DFT results

r2SCAN+rVV10 gives Be2 Br1 Cl2 Cs1 I3 Li1 in P1, triclinic a volume of 31 Å³ per atom.

r²SCAN predicts that C1 Cl12 Zr6 in R-3, rhombohedral has a volume of 23 Å³ per atom.

r²SCAN predicts that As1 O2 Tl1 in Pbcm, orthorhombic has a volume of 20 Å³ per atom.

r²SCAN predicts that Al4 Co3 Cu1 Si2 in P-3m1, trigonal has a volume of 13 Å³ per atom.

HSE gives Ga2 Li2 Nb2 O9 in P-3c1, trigonal a volume of 11 Å³ per atom.

r²SCAN gives C2 Ti1 V1 in P-3m1, trigonal a volume of 9 Å³ per atom.

r2SCAN+rVV10 predicts that Ir1 Na1 Se2 in R-3m, rhombohedral has a volume of 20 Å³ per atom.

r²SCAN predicts that Ga1 H1 Li3 in Pm-3m, cubic has a volume of 13 Å³ per atom.

Measurements on CuO (Cc) find a volume of 10.19 Å³/atom (diffraction). r2SCAN+U predicts that CuO in C2/c has a volume of 11 Å³ per atom.

r²SCAN predicts that Rb2ZnAlAs2Br in P3m1 has a volume of 29 Å³ per atom.

In the lab, Cs1 Lu1 O8 W2 (P2/c) shows a volume of 14.43 Å³/atom (diffraction). r²SCAN gives Cs1 Lu1 O8 W2 in P-3m1, trigonal a volume of 21 Å³ per atom.

r²SCAN predicts that Be2 O3 Zn1 in Cmc21, orthorhombic has a volume of 8 Å³ per atom.

HSE predicts that B2 La2 Mg1 O7 in P-421m, tetragonal has a volume of 12 Å³ per atom.

r2SCAN+U gives Ag2 Cu1 O4 in P21, monoclinic a volume of 12 Å³ per atom.

r2SCAN+rVV10 gives In1 Mo3 Te3 in P63/m, hexagonal a volume of 25 Å³ per atom.

r²SCAN predicts that CaLa3Rh4O14 in R-3m has a volume of 13 Å³ per atom.

GGA-PBEsol gives In4 S6 Sc1 in C2/m, monoclinic a volume of 22 Å³ per atom.

r²SCAN predicts that O3 Sc1 Y1 in Ibca, orthorhombic has a volume of 13 Å³ per atom.

r2SCAN+U gives Rb4Cu2HgO4 in P21/c a volume of 24 Å³ per atom.

r²SCAN gives La1 S1 Se1 in P21/c, monoclinic a volume of 25 Å³ per atom.

r2SCAN+rVV10 predicts that Ba1 Ge2 Se2 Te3 in Fd-3m, cubic has a volume of 33 Å³ per atom.

GGA-PBEsol predicts that ThCr2Si2-type ScCo2Si2 has a volume of 13 Å³ per atom.

HSE predicts that As4 F1 O8 Ta1 in P4mm, tetragonal has a volume of 18 Å³ per atom.

r2SCAN+rVV10 predicts that Al1 Li1 S4 Si1 in I-4, tetragonal has a volume of 21 Å³ per atom.

optB86b-vdW predicts that As2 Ge3 in R-3m, rhombohedral has a volume of 20 Å³ per atom.

r2SCAN+rVV10 gives Bi12 O26 S1 Te6 Y2 in Fmm2, orthorhombic a volume of 17 Å³ per atom.

r²SCAN predicts that Cs2Ga2O(AsO4)2 in P-1 has a volume of 18 Å³ per atom.

r2SCAN+rVV10 predicts that Al7 Ge1 Sb7 Si1 Sn2 in P3m1, trigonal has a volume of 29 Å³ per atom.

r²SCAN predicts that Ag2 O12 V3 Y1 Zn2 in I41/acd, tetragonal has a volume of 12 Å³ per atom.

HSE predicts that Ca1 Cu1 N5 Ta2 Zn1 in Cc, monoclinic has a volume of 14 Å³ per atom.

As measured, CuCoO2 (R-3m) has a volume of 10.05 Å³/atom (diffraction). r2SCAN+U predicts that delafossite CuCoO2 in R-3m (no spin) has a volume of 10 Å³ per atom.

r²SCAN predicts that Ca4NiO5 in C2/m has a volume of 13 Å³ per atom.